DFT results

crystal  space group  case  method  volume per atom [Å3/atom]  experiment
InAl3PAsSb2  Amm2  -  PET-OMAD-S (machine-learned potential)  26.4  -
BaCa3Si8  R32  -  PBEsol  21.9  -
Co4P4SeS3  R3  +1.2% biaxial strain in the (10-10) plane  PBEsol  13.3  -
hexagonal CoMnGe  -  -  r2SCAN  12.7  -
Zn2SiGeSb4  I-4  -  HSE06  28.1  -
Al7Sr2Mg  P-4m2  -  r2SCAN+D3(BJ)-ATM  22.5  -
InN  P-6m2  -  r2SCAN  13.1  InN (P63mc): volume 15.39 Å³/atom (diffraction)
SrBa2B2O6  R-3m  -  PBEsol  14.7  -